First-principles data

Q: What does r2SCAN give for MgMoN2 (P63/mmc) (-2% uniaxial strain along [0001])?
A: The cell volume per atom is 10 Å³/atom.
Experimentally, unstrained MgMoN2 (P63/mmc) has a volume of 9.68 Å³/atom (298 K, diffraction).

Q: What does HSE06 give for Cd2Hg2ZnS5 (#119) (biaxial ε_∥ = -1%, (001) plane)?
A: The cell volume per atom is 24 Å³/atom.

Task: estimate the rVV10 result for BiSb3Te4S2 (#6).
Answer: cell volume per atom 31 Å³/atom

Task: estimate the HSE06 result for NdNiSi3 (#107).
Answer: cell volume per atom 16 Å³/atom